Relaxed structures from a DFT study of interstitial Co in ZnInGaO4 (R3m)

They can include metastable forms and reference structures, such as a clean host or a free molecule. Learned potentials proposed many of the starting structures, and made any amorphous part.

A periodic cell (CoGa25In25O100Zn25, charge +4, atomic moments summing to 4.8 μB), relaxed in r2SCAN:
176
Lattice="-8.2766 -4.7785 8.5883 0 9.557 8.5883 -8.2766 4.7785 -8.5883" pbc="T T T"
Ga -9.939 3.829 -6.067
Ga -6.614 3.829 -6.065
Ga -8.276 6.694 -6.054
O -8.276 4.777 -5.981
O -9.981 3.797 -4.105
O -6.574 3.8 -4.104
O -8.278 6.699 -4.062
In -8.279 4.71 -3.194
In -13.251 1.904 -3.063
In -3.302 1.907 -3.063
In -9.99 7.668 -3.133
In -6.566 7.669 -3.13
In -9.949 1.895 -2.992
In -6.605 1.896 -2.993
In -11.618 4.76 -3.035
In -4.936 4.762 -3.031
In -8.277 10.553 -3.031
O -11.605 2.871 -1.972
O -8.277 2.885 -1.992
O -4.95 2.871 -1.972
O -9.863 5.763 -1.904
O -6.693 5.767 -1.902
O -8.282 8.476 -1.802
Zn -8.278 6.606 -0.976
Zn -9.936 0.011 0.024
Zn -6.612 0.01 0.019
Zn -11.638 2.807 -0.015
Zn -4.914 2.806 -0.014
Zn -8.277 2.892 -0.022
Zn -10.173 5.593 0.147
Zn -6.383 5.6 0.153
Co -8.292 8.806 0.211
O -9.942 1.941 0.536
O -6.612 1.937 0.535
O -8.278 4.881 0.472
O -9.811 7.639 0.47
O -6.743 7.647 0.483
O -8.272 10.573 0.473
O -13.291 1.898 0.562
O -3.264 1.894 0.559
O -11.757 4.696 0.598
O -4.799 4.697 0.595
O -8.275 2.907 2.422
O -9.973 5.728 2.395
O -6.58 5.726 2.393
O -11.554 8.579 2.427
O -4.997 8.583 2.428
O -8.285 8.657 2.358
Ga -11.584 -0.958 2.529
Ga -8.275 -0.956 2.523
Ga -4.967 -0.961 2.528
O -13.242 -0.011 2.497
O -9.93 0.007 2.457
O -6.619 0.006 2.461
O -3.311 -0.011 2.499
Ga -13.251 1.892 2.532
Ga -9.93 1.918 2.526
Ga -6.622 1.917 2.526
Ga -3.302 1.892 2.531
O -11.603 2.84 2.529
O -4.95 2.841 2.524
Ga -14.92 4.777 2.533
Ga -8.277 4.796 2.531
Ga -1.633 4.778 2.531
O -3.273 5.731 2.549
Ga -13.243 7.639 2.526
Ga -3.309 7.641 2.524
Ga -11.582 10.506 2.524
Ga -4.969 10.508 2.524
O -9.91 11.47 2.459
O -6.642 11.47 2.462
O -14.899 2.863 2.592
O -1.654 2.864 2.585
Ga -11.653 4.744 2.579
Ga -4.901 4.745 2.576
O -13.28 5.729 2.561
Ga -9.935 7.635 2.567
Ga -6.621 7.639 2.553
Ga -8.277 10.566 2.636
O -8.277 4.81 4.45
O -11.573 -0.96 4.466
O -8.278 -0.957 4.454
O -4.982 -0.963 4.466
O -13.23 1.87 4.497
O -9.91 1.917 4.462
O -6.643 1.916 4.462
O -3.326 1.869 4.494
O -14.936 4.795 4.518
O -11.572 4.783 4.492
O -4.98 4.781 4.489
O -1.622 4.797 4.514
O -9.894 7.643 4.468
O -6.662 7.645 4.459
O -13.218 7.664 4.47
O -3.333 7.662 4.468
O -11.568 10.499 4.461
O -8.277 10.495 4.521
O -4.983 10.503 4.46
In -8.278 -2.865 5.527
In -9.92 -0.003 5.535
In -6.635 -0.004 5.533
In -13.235 5.752 5.55
In -14.895 8.617 5.522
In -1.658 8.617 5.522
In -11.565 2.86 5.557
In -8.276 2.87 5.556
In -4.989 2.859 5.556
In -9.925 5.732 5.593
In -6.627 5.732 5.584
In -3.319 5.751 5.55
In -11.585 8.603 5.567
In -8.276 8.591 5.63
In -4.97 8.602 5.556
O -9.927 -1.914 6.598
O -6.628 -1.915 6.597
O -11.581 0.948 6.607
O -4.972 0.946 6.606
O -8.276 0.95 6.605
O -13.243 3.821 6.598
O -9.924 3.817 6.617
O -6.627 3.817 6.616
O -3.312 3.819 6.597
O -14.9 6.702 6.605
O -11.584 6.698 6.615
O -8.274 6.68 6.636
O -4.97 6.697 6.61
O -1.653 6.7 6.607
O -13.247 9.565 6.605
O -9.942 9.551 6.637
O -6.609 9.55 6.633
O -3.308 9.563 6.601
Zn -9.916 -1.915 8.547
Zn -6.638 -1.915 8.544
Zn -11.492 0.955 8.561
Zn -8.275 0.956 8.561
Zn -5.062 0.953 8.558
Zn -13.228 3.829 8.558
Zn -9.929 3.808 8.592
Zn -6.622 3.81 8.589
Zn -3.333 3.827 8.558
Zn -11.579 6.693 8.589
Zn -8.274 6.683 8.614
Zn -4.97 6.689 8.582
Zn -14.824 6.761 8.552
Zn -1.723 6.76 8.556
Zn -13.246 9.562 8.566
Zn -3.308 9.559 8.56
O -11.605 2.847 9.138
O -4.949 2.842 9.139
O -8.274 2.851 9.144
O -13.252 5.733 9.128
O -9.936 5.728 9.127
O -6.611 5.727 9.129
O -3.3 5.729 9.128
O -14.918 8.634 9.144
O -11.6 8.608 9.127
O -8.274 8.608 9.119
O -4.951 8.602 9.127
O -1.636 8.634 9.143
O -8.276 -2.875 9.167
O -9.896 -0.033 9.156
O -6.656 -0.034 9.159
O -8.274 6.69 11.049
O -8.276 0.959 11.12
Ga -8.275 2.869 11.113
O -9.938 3.82 11.073
O -6.612 3.819 11.077
Ga -9.932 5.732 11.107
Ga -6.618 5.731 11.107
O -11.596 6.686 11.064
O -4.953 6.684 11.07
O -9.932 5.742 13.042
O -6.623 5.742 13.044
O -8.277 2.885 13.059
O -8.278 4.785 15.18
Zn -8.276 4.8 17.122

A periodic cell (CoGa9In9O36Zn9, charge +4, net moment 5 μB), relaxed in HSE06 with forces of up to 0.17 eV/Å left:
64
Lattice="-4.966 -8.6013 0 4.966 -8.6013 0 -1.6553 -4.7785 8.5883" pbc="T T T"
Zn -0.009 -17.143 0.04
Zn 1.588 -14.245 0.029
Zn 3.252 -11.435 0.021
Zn -3.27 -11.446 0.053
Zn -1.853 -8.693 0.225
Zn 1.862 -8.698 0.216
Co -0.007 -5.594 0.193
O 0.003 -9.423 0.528
O -1.495 -6.587 0.452
O 1.518 -6.588 0.521
O -0.011 -3.867 0.541
O -0.039 -15.252 0.602
O -1.639 -12.376 0.618
O 1.619 -12.348 0.596
O -3.427 -9.596 0.668
O 3.426 -9.595 0.673
O 1.704 -14.328 2.416
O -1.684 -8.523 2.435
O -0.017 -5.689 2.408
Ga 1.662 -12.391 2.547
O 3.343 -11.469 2.542
O 1.678 -8.542 2.463
O 0.01 -17.156 2.647
Ga 0.011 -15.259 2.557
O -1.691 -14.311 2.582
Ga -1.657 -12.377 2.567
O -3.352 -11.465 2.584
O -0.002 -11.389 2.599
Ga -3.348 -9.536 2.633
Ga -0.005 -9.486 2.572
Ga 3.356 -9.548 2.644
Ga 1.646 -6.654 2.65
Ga -1.667 -6.647 2.698
Ga -0.016 -3.787 2.71
O -3.399 -15.248 4.545
O 0.061 -15.217 4.508
O 1.679 -12.447 4.495
O -0.049 -9.464 4.525
O -1.681 -18.141 4.55
O -4.983 -12.461 4.593
O -1.669 -12.359 4.563
O -3.238 -9.527 4.568
O -1.632 -6.645 4.56
In -1.655 -14.368 5.4
In 0.075 -11.412 5.401
In -3.386 -11.416 5.521
In -0.005 -17.161 5.585
In 1.664 -14.299 5.622
In 3.291 -11.438 5.635
In 1.645 -8.57 5.632
In -1.654 -8.529 5.632
In -0.023 -5.712 5.701
O -1.661 -16.172 6.6
O -4.966 -10.471 6.646
O 1.605 -10.492 6.625
O -3.249 -13.297 6.738
O -0.057 -13.285 6.713
O -3.315 -7.611 6.653
O -0.013 -7.624 6.692
O -1.679 -4.741 6.676
O -1.64 -10.579 6.904
Zn -1.638 -12.549 7.561
Zn -3.287 -19.036 8.58
Zn -1.664 -16.176 8.566

A periodic cell (CoGa9In9O36Zn9, charge +3), relaxed in HSE06 with forces of up to 0.16 eV/Å left:
64
Lattice="-4.966 -8.6013 0 4.966 -8.6013 0 -1.6553 -4.7785 8.5883" pbc="T T T"
Zn -0.26 -11.619 0.105
Zn 1.654 -8.3 0.106
Zn -1.387 -3.022 0.11
O 1.661 -12.212 0.376
O 0.181 -9.661 0.358
O 3.13 -9.667 0.376
O -0.01 -15.286 0.519
O -3.314 -9.574 0.504
O -1.641 -6.679 0.503
O -1.796 -12.503 0.604
O 1.653 -6.527 0.604
O 0.14 -3.903 0.633
O -0.05 -17.248 2.382
O 1.671 -14.268 2.382
O -0.017 -11.482 2.399
O 3.323 -11.474 2.444
O -1.599 -8.632 2.352
O 1.66 -8.578 2.4
Ga 0 -15.29 2.471
Ga 1.655 -12.386 2.511
Ga -3.302 -9.563 2.465
Ga 0.032 -9.574 2.465
Ga 3.279 -9.573 2.511
Ga -1.644 -6.693 2.465
O -1.653 -14.336 2.601
Ga -1.687 -12.439 2.57
O -3.298 -11.452 2.602
Ga 1.653 -6.653 2.57
O -0.006 -5.751 2.602
Ga 0.039 -3.844 2.593
O 0.043 -15.315 4.406
O 0.023 -9.569 4.391
O -3.282 -9.493 4.443
O -1.696 -6.745 4.442
O -1.694 -18.137 4.468
O -3.296 -15.354 4.515
O -4.981 -12.415 4.503
O -1.592 -12.404 4.515
O 1.619 -12.401 4.468
In 0.005 -17.228 5.44
In -1.664 -14.33 5.432
In 1.682 -14.326 5.44
In -1.615 -8.623 5.443
In -3.314 -11.46 5.538
In 0.009 -11.423 5.497
In 1.621 -8.629 5.497
In -0.008 -5.734 5.538
In 3.316 -11.47 5.568
O -3.296 -13.386 6.552
O -4.963 -10.482 6.567
O -1.639 -10.48 6.556
O 1.637 -10.5 6.577
O -0.019 -7.673 6.556
O -1.679 -4.794 6.566
O -1.392 -16.098 6.734
O 0.004 -13.68 6.734
O 1.4 -16.098 6.752
Co 0.006 -15.293 7.798
Zn 0.005 -19.087 8.537
Zn -3.304 -13.384 8.515
Zn 3.289 -13.398 8.537
Zn -1.671 -10.511 8.521
Zn 1.67 -10.521 8.541
Zn -0.009 -7.632 8.522

A periodic cell (CoGa9In9O36Zn9, charge +2, net moment 3 μB), relaxed in HSE06 with forces of up to 0.16 eV/Å left:
64
Lattice="-4.966 -8.6013 0 4.966 -8.6013 0 -1.6553 -4.7785 8.5883" pbc="T T T"
Zn -0.212 -11.596 0.122
Zn 1.659 -8.353 0.123
Zn -1.434 -2.996 0.114
O 1.663 -12.34 0.447
O 3.24 -9.607 0.446
O 0.001 -15.292 0.529
O -3.311 -9.563 0.518
O 0.088 -9.608 0.452
O -1.65 -6.687 0.517
O -1.771 -12.498 0.59
O 1.662 -6.552 0.59
O 0.116 -3.89 0.606
O -0.015 -11.482 2.408
O 3.33 -11.478 2.444
O -1.625 -8.617 2.416
O 1.66 -8.579 2.408
O -0.021 -17.225 2.454
Ga 0.007 -15.294 2.482
O 1.666 -14.305 2.455
Ga 1.658 -12.407 2.49
Ga -3.3 -9.558 2.482
Ga 0.014 -9.564 2.5
Ga 3.298 -9.567 2.49
Ga -1.648 -6.697 2.482
O -1.646 -14.34 2.584
Ga -1.684 -12.436 2.554
O -3.303 -11.455 2.557
Ga 1.653 -6.657 2.555
O -0.006 -5.746 2.556
Ga 0.034 -3.841 2.573
O -1.698 -18.156 4.442
O 0.028 -15.306 4.439
O 1.633 -12.387 4.442
O 0.009 -9.562 4.431
O -3.287 -9.528 4.448
O -1.667 -6.723 4.448
O -3.318 -15.334 4.486
O -4.973 -12.419 4.488
O -1.62 -12.395 4.486
In -0.008 -17.244 5.416
In -1.679 -14.321 5.412
In 1.689 -14.306 5.415
In -3.313 -11.46 5.537
In 0.006 -11.452 5.529
In 3.309 -11.466 5.54
In -1.654 -8.599 5.507
In 1.644 -8.611 5.528
In -0.007 -5.734 5.538
O -1.556 -16.19 6.642
O 0.002 -13.491 6.642
O -3.298 -13.385 6.557
O -4.972 -10.49 6.559
O -1.648 -10.495 6.572
O 1.648 -10.506 6.579
O -0.01 -7.658 6.573
O -1.676 -4.782 6.559
O -3.408 -7.588 6.663
Co 0.003 -15.291 7.665
Zn -3.296 -13.389 8.531
Zn -4.962 -10.502 8.53
Zn -1.672 -10.519 8.535
Zn 1.679 -10.526 8.537
Zn -0.003 -7.628 8.536
Zn -1.663 -4.788 8.53

A periodic cell (CoGa9In9O36Zn9, charge +1, net moment 2 μB), relaxed in HSE06:
64
Lattice="-4.966 -8.6013 0 4.966 -8.6013 0 -1.6553 -4.7785 8.5883" pbc="T T T"
Zn -0.136 -11.541 0.113
Zn 1.664 -8.425 0.116
Zn -1.478 -2.953 0.11
O 0.013 -15.284 0.549
O 1.675 -12.407 0.51
O -3.298 -9.554 0.54
O 0.017 -9.553 0.512
O 3.322 -9.56 0.511
O -1.638 -6.679 0.539
O -1.72 -12.47 0.588
O 1.676 -6.587 0.589
O 0.106 -3.869 0.597
O 0.006 -11.47 2.442
O 1.675 -8.581 2.439
O 0.014 -17.202 2.5
Ga 0.022 -15.287 2.51
O 1.677 -14.322 2.495
Ga 1.674 -12.416 2.502
O -3.287 -11.451 2.548
O 3.344 -11.471 2.452
Ga 3.329 -9.552 2.502
Ga -3.288 -9.55 2.507
Ga 0.015 -9.549 2.511
O -1.631 -8.598 2.482
Ga -1.637 -6.688 2.507
O 0.011 -5.738 2.55
O -1.629 -14.334 2.57
Ga -1.658 -12.428 2.552
Ga 1.671 -6.661 2.552
Ga 0.044 -3.832 2.56
O -1.661 -18.156 4.449
O 1.664 -12.398 4.45
O 0.03 -9.558 4.449
O -3.298 -15.309 4.484
O 0.031 -15.292 4.472
O -4.954 -12.414 4.483
O -1.62 -12.402 4.484
O -3.281 -9.54 4.467
O -1.643 -6.7 4.467
In 0.016 -17.224 5.472
In -1.657 -14.318 5.479
In 1.696 -14.314 5.475
In -3.295 -11.455 5.54
In 0.021 -11.454 5.539
In 3.324 -11.46 5.537
In -1.634 -8.598 5.522
In 1.667 -8.602 5.54
In 0.011 -5.729 5.537
O -1.635 -16.239 6.618
O -3.296 -13.372 6.571
O 0.018 -13.377 6.621
O -4.957 -10.498 6.574
O -1.635 -10.498 6.585
O 1.669 -10.504 6.588
O -3.295 -7.638 6.626
O 0.012 -7.644 6.585
O -1.649 -4.768 6.574
Co 0.026 -15.29 7.596
Zn -4.95 -16.225 8.549
Zn -3.301 -13.37 8.545
Zn -4.951 -10.506 8.549
Zn -1.653 -10.514 8.549
Zn -1.639 -4.771 8.547
Zn -3.28 -19.117 8.55

A periodic cell (CoGa9In9O36Zn9, charge +3, net moment 2 μB), relaxed in HSE06 with forces of up to 0.14 eV/Å left:
64
Lattice="-4.966 -8.6013 0 4.966 -8.6013 0 -1.6553 -4.7785 8.5883" pbc="T T T"
Zn -0.204 -11.706 0.146
Zn 1.721 -8.271 0.118
Zn -1.477 -3.008 0.177
O 0.243 -9.694 0.261
O 3.189 -9.608 0.438
O -0.008 -15.3 0.549
O 1.646 -12.381 0.492
O -3.304 -9.558 0.525
O -1.644 -6.707 0.531
O -1.802 -12.494 0.624
O 1.644 -6.506 0.631
O 0.096 -3.88 0.629
O -0.017 -11.461 2.398
O 3.319 -11.468 2.446
O -1.558 -8.662 2.365
O 1.642 -8.581 2.401
O -0.026 -17.24 2.461
Ga 0.002 -15.3 2.5
O 1.674 -14.327 2.496
Ga 1.654 -12.423 2.519
Ga -3.29 -9.559 2.484
Ga 3.286 -9.563 2.518
Ga -1.64 -6.716 2.491
O -1.651 -14.333 2.619
Ga -1.694 -12.425 2.583
O -3.314 -11.444 2.598
Ga 0.055 -9.586 2.58
Ga 1.643 -6.649 2.59
O -0.02 -5.745 2.611
Ga 0.027 -3.837 2.598
O -1.704 -18.142 4.468
O -3.309 -15.354 4.522
O 0.018 -15.305 4.453
O -4.978 -12.416 4.511
O -1.607 -12.373 4.508
O 1.631 -12.381 4.457
O 0.063 -9.59 4.472
O -3.259 -9.48 4.467
O -1.686 -6.774 4.478
In -0.006 -17.24 5.42
In -1.678 -14.304 5.415
In 1.685 -14.302 5.406
In -3.313 -11.454 5.546
In -1.576 -8.645 5.473
In 0.018 -11.466 5.581
In 3.314 -11.469 5.566
In 1.661 -8.611 5.581
In -0.008 -5.735 5.552
O -3.291 -13.385 6.561
O -4.962 -10.481 6.567
O -1.652 -10.478 6.59
O 1.664 -10.504 6.616
O -0.015 -7.663 6.592
O -1.684 -4.798 6.566
O -1.485 -16.155 6.707
O 0.015 -13.475 6.663
O 1.308 -16.046 6.794
Co -0.062 -15.226 7.731
Zn -3.286 -13.401 8.522
Zn -4.957 -10.537 8.539
Zn -1.661 -4.796 8.537
Zn -3.291 -19.12 8.576
Zn -1.69 -10.501 8.553
Zn -0.024 -7.626 8.556

A periodic cell (CoGa9In9O36Zn9, charge +3, net moment 4 μB), relaxed in HSE06 with forces of up to 0.12 eV/Å left:
64
Lattice="-4.966 -8.6013 0 4.966 -8.6013 0 -1.6553 -4.7785 8.5883" pbc="T T T"
Zn -0.23 -11.695 0.099
Zn 1.732 -8.286 0.102
Zn -1.468 -2.98 0.18
O 0.235 -9.692 0.267
O 1.634 -12.343 0.441
O 3.224 -9.582 0.438
O -0.015 -15.284 0.519
O -3.312 -9.551 0.502
O -1.661 -6.693 0.502
O -1.814 -12.492 0.596
O 1.634 -6.515 0.596
O 0.096 -3.878 0.603
O -1.577 -8.646 2.334
O -0.033 -11.46 2.377
O 3.307 -11.466 2.416
O 1.632 -8.575 2.377
O -0.026 -17.222 2.458
Ga -0.008 -15.287 2.47
O 1.659 -14.305 2.46
Ga 1.637 -12.405 2.49
Ga -3.297 -9.55 2.462
Ga 0.037 -9.578 2.54
Ga 3.284 -9.551 2.49
Ga -1.654 -6.705 2.462
O -1.663 -14.33 2.592
Ga -1.706 -12.421 2.555
O -3.323 -11.438 2.571
Ga 1.627 -6.645 2.556
O -0.033 -5.737 2.571
Ga 0.019 -3.833 2.574
O -1.724 -18.148 4.432
O 0.008 -15.296 4.433
O 1.612 -12.371 4.432
O 0.03 -9.574 4.44
O -3.27 -9.481 4.443
O -1.7 -6.763 4.444
O -3.338 -15.344 4.483
O -4.991 -12.41 4.486
O -1.622 -12.374 4.483
In -0.027 -17.242 5.365
In -1.709 -14.304 5.373
In 1.676 -14.292 5.363
In 3.297 -11.461 5.54
In -3.327 -11.45 5.526
In -0.005 -11.449 5.541
In -1.611 -8.626 5.472
In 1.636 -8.605 5.541
In -0.024 -5.729 5.527
O -3.306 -13.382 6.541
O -4.979 -10.467 6.536
O -1.702 -4.79 6.537
O -1.545 -16.172 6.643
O -0.01 -13.51 6.644
O -1.666 -10.479 6.565
O 1.641 -10.503 6.585
O -0.033 -7.652 6.566
O 1.355 -16.074 6.759
Co -0.062 -15.25 7.668
Zn -3.291 -13.392 8.508
Zn -4.967 -10.515 8.509
Zn -1.699 -10.498 8.529
Zn 1.66 -10.515 8.543
Zn -0.034 -7.616 8.529
Zn -1.657 -4.78 8.509

A periodic cell (CoGa9In9O36Zn9, charge +4, net moment 3 μB), relaxed in HSE06 with forces of up to 0.16 eV/Å left:
64
Lattice="-4.966 -8.6013 0 4.966 -8.6013 0 -1.6553 -4.7785 8.5883" pbc="T T T"
Zn -0.006 -17.148 0.029
Zn 1.592 -14.268 0.04
Zn -3.245 -11.441 0.027
Zn 3.251 -11.428 0.001
Zn -1.835 -8.728 0.213
Zn 1.859 -8.708 0.203
Co -0.046 -5.551 0.344
O 0.013 -9.448 0.537
O -1.504 -6.666 0.515
O 0.012 -3.834 0.485
O -0.052 -15.263 0.6
O -1.635 -12.386 0.614
O 1.632 -12.358 0.585
O 1.527 -6.639 0.564
O -3.426 -9.598 0.662
O 3.427 -9.595 0.67
O -0.032 -5.634 2.29
O 1.685 -14.328 2.415
Ga 1.665 -12.397 2.537
O 3.347 -11.47 2.53
O -1.682 -8.568 2.459
O 1.677 -8.573 2.498
Ga 0.003 -15.26 2.553
O -1.678 -14.295 2.6
Ga -1.652 -12.374 2.567
O -3.344 -11.462 2.573
O 0.005 -11.406 2.601
Ga 3.357 -9.55 2.638
Ga -3.345 -9.542 2.637
Ga -0.003 -9.509 2.577
Ga -1.696 -6.682 2.637
Ga 1.675 -6.674 2.595
O 0.015 -17.16 2.656
Ga -0.008 -3.741 2.729
O -1.672 -18.15 4.548
O -3.412 -15.228 4.492
O 0.05 -15.211 4.507
O 1.692 -12.442 4.488
O -0.061 -9.485 4.543
O -1.612 -6.638 4.506
O -4.97 -12.455 4.592
O -1.675 -12.321 4.582
O -3.241 -9.534 4.586
In -1.665 -14.346 5.407
In 0.087 -11.425 5.417
In -0.009 -17.153 5.581
In 1.667 -14.297 5.593
In -3.388 -11.404 5.57
In 3.291 -11.434 5.645
In 1.645 -8.567 5.601
In -1.654 -8.519 5.631
In -0.016 -5.709 5.684
O -1.675 -16.169 6.584
O 1.603 -10.487 6.621
O -3.313 -7.591 6.635
O -3.226 -13.296 6.735
O -0.074 -13.269 6.708
O -4.98 -10.467 6.657
O -0.001 -7.61 6.666
O -1.675 -4.748 6.661
O -1.696 -10.523 7.056
Zn -1.629 -12.477 7.611
Zn -3.318 -19.055 8.579
Zn -1.66 -16.192 8.555

A periodic cell (CoGa9In9O36Zn9, charge +4, net moment 1 μB), relaxed in HSE06 with forces of up to 0.22 eV/Å left:
64
Lattice="-4.966 -8.6013 0 4.966 -8.6013 0 -1.6553 -4.7785 8.5883" pbc="T T T"
Zn -0.009 -17.145 0.021
Zn 1.589 -14.261 0.025
Zn -3.264 -11.438 0.04
Zn 3.283 -11.448 0.013
Zn -1.821 -8.752 0.203
Zn 1.819 -8.787 0.177
Co -0.03 -5.59 0.363
O 0.003 -9.476 0.545
O -1.443 -6.679 0.505
O 1.445 -6.587 0.536
O -0.053 -15.256 0.593
O -1.643 -12.383 0.614
O 1.646 -12.366 0.586
O 0.033 -3.844 0.583
O -3.429 -9.586 0.661
O 3.424 -9.595 0.662
O -0.029 -5.653 2.286
O 1.7 -14.34 2.4
Ga 1.668 -12.401 2.542
O 3.332 -11.453 2.547
O -1.678 -8.566 2.454
O 1.672 -8.55 2.455
Ga 0.002 -15.259 2.551
O -1.696 -14.306 2.563
Ga -1.653 -12.374 2.571
O -3.323 -11.441 2.594
O 0.007 -11.413 2.595
Ga -3.341 -9.529 2.639
Ga -0.005 -9.513 2.583
Ga 3.351 -9.538 2.633
Ga 1.654 -6.665 2.63
O 0.011 -17.154 2.654
Ga -1.68 -6.688 2.66
Ga -0.003 -3.732 2.675
O -1.682 -18.134 4.544
O -3.405 -15.231 4.512
O 0.045 -15.2 4.503
O 1.676 -12.448 4.492
O -0.049 -9.479 4.538
O -1.613 -6.652 4.524
O -4.97 -12.458 4.56
O -1.665 -12.34 4.58
O -3.245 -9.516 4.587
In -1.663 -14.35 5.429
In 0.077 -11.412 5.431
In -3.386 -11.401 5.54
In -0.007 -17.151 5.581
In 1.67 -14.302 5.597
In 3.293 -11.434 5.617
In 1.644 -8.566 5.621
In -1.651 -8.543 5.673
In -0.02 -5.704 5.681
O -1.667 -16.175 6.595
O -4.978 -10.475 6.649
O 1.61 -10.492 6.625
O -3.317 -7.588 6.648
O -3.23 -13.293 6.732
O -0.081 -13.271 6.728
O 0.002 -7.603 6.678
O -1.675 -4.739 6.655
O -1.679 -10.489 7.029
Zn -1.646 -12.431 7.573
Zn -3.305 -19.033 8.575
Zn -1.658 -16.209 8.566

A periodic cell (CoGa9In9O36Zn9, charge +4, net moment 5 μB), relaxed in DD-RSH-CAM with forces of up to 0.14 eV/Å left:
64
Lattice="-4.966 -8.6013 0 4.966 -8.6013 0 -1.6553 -4.7785 8.5883" pbc="T T T"
Zn -0.01 -17.149 0.04
Zn 1.59 -14.244 0.027
Zn -3.276 -11.446 0.048
Zn 3.259 -11.435 0.019
Zn -1.85 -8.687 0.241
Zn 1.852 -8.692 0.231
Co -0.003 -5.609 0.216
O 0 -9.41 0.531
O -1.486 -6.597 0.469
O 1.507 -6.586 0.529
O -0.009 -3.88 0.547
O -0.037 -15.252 0.611
O -1.64 -12.372 0.624
O 1.621 -12.348 0.604
O -3.425 -9.596 0.678
O 3.419 -9.592 0.683
O 1.704 -14.327 2.427
O -1.684 -8.528 2.447
O -0.017 -5.691 2.402
Ga 1.665 -12.39 2.546
O 3.345 -11.469 2.546
O 1.673 -8.54 2.469
O 0.012 -17.158 2.645
Ga 0.013 -15.261 2.556
O -1.691 -14.308 2.582
Ga -1.657 -12.373 2.566
O -3.351 -11.465 2.586
O 0 -11.386 2.588
Ga -3.349 -9.539 2.637
Ga -0.008 -9.485 2.58
Ga 3.357 -9.548 2.643
Ga -1.669 -6.65 2.698
Ga 1.647 -6.654 2.655
Ga -0.014 -3.786 2.705
O -1.68 -18.138 4.543
O -3.396 -15.244 4.541
O 0.058 -15.217 4.504
O 1.678 -12.445 4.493
O -0.051 -9.472 4.534
O -4.982 -12.463 4.585
O -1.666 -12.353 4.566
O -3.236 -9.532 4.574
O -1.63 -6.644 4.556
In -1.652 -14.367 5.392
In 0.079 -11.418 5.407
In -3.39 -11.42 5.521
In -0.005 -17.158 5.582
In 1.662 -14.299 5.615
In 3.293 -11.438 5.625
In 1.648 -8.568 5.628
In -1.656 -8.523 5.63
In -0.023 -5.709 5.697
O -1.661 -16.171 6.585
O -4.971 -10.471 6.63
O 1.612 -10.489 6.61
O -3.316 -7.606 6.639
O -3.25 -13.296 6.726
O -0.059 -13.284 6.703
O -0.011 -7.62 6.675
O -1.68 -4.741 6.662
O -1.645 -10.59 6.938
Zn -1.644 -12.56 7.542
Zn -3.282 -19.03 8.577
Zn -1.663 -16.172 8.567

A periodic cell (CoGa9In9O36Zn9, charge +3), relaxed in DD-RSH-CAM with forces of up to 0.11 eV/Å left:
64
Lattice="-4.966 -8.6013 0 4.966 -8.6013 0 -1.6553 -4.7785 8.5883" pbc="T T T"
Zn -0.25 -11.617 0.124
Zn 1.659 -8.309 0.125
Zn -1.399 -3.015 0.13
O 1.66 -12.198 0.38
O 0.193 -9.668 0.365
O 3.117 -9.673 0.38
O -0.014 -15.283 0.526
O -3.314 -9.579 0.513
O -1.638 -6.675 0.513
O -1.794 -12.499 0.613
O 1.651 -6.531 0.613
O 0.134 -3.9 0.643
O -0.051 -17.249 2.38
O 1.67 -14.267 2.379
O -0.014 -11.483 2.405
O 3.321 -11.473 2.449
O -1.599 -8.633 2.353
O 1.662 -8.58 2.405
Ga -0.004 -15.288 2.472
Ga 1.656 -12.389 2.521
Ga -3.304 -9.566 2.466
Ga 0.032 -9.575 2.461
Ga 3.282 -9.573 2.522
Ga -1.644 -6.69 2.466
O -1.656 -14.334 2.59
Ga -1.687 -12.441 2.573
O -3.296 -11.455 2.599
Ga 1.655 -6.652 2.573
O -0.004 -5.752 2.599
Ga 0.042 -3.846 2.597
O 0.043 -15.315 4.399
O 0.024 -9.57 4.382
O -3.284 -9.489 4.443
O -1.7 -6.746 4.443
O -1.691 -18.134 4.474
O -3.289 -15.352 4.515
O -4.979 -12.416 4.501
O -1.591 -12.41 4.515
O 1.617 -12.405 4.474
In 0.008 -17.221 5.446
In -1.657 -14.333 5.441
In 1.676 -14.331 5.446
In -1.609 -8.627 5.422
In -3.312 -11.459 5.532
In 0.008 -11.416 5.479
In 1.614 -8.632 5.479
In -0.008 -5.735 5.532
In 3.317 -11.471 5.564
O -3.299 -13.385 6.542
O -1.636 -10.477 6.538
O -0.02 -7.678 6.538
O -4.962 -10.484 6.553
O 1.634 -10.498 6.559
O -1.676 -4.794 6.553
O -1.374 -16.089 6.738
O 0.005 -13.699 6.738
O 1.382 -16.087 6.754
Co 0.005 -15.293 7.787
Zn 0.004 -19.087 8.537
Zn -3.307 -13.381 8.517
Zn 3.29 -13.396 8.537
Zn -1.663 -10.506 8.521
Zn 1.661 -10.515 8.539
Zn -0.009 -7.642 8.521
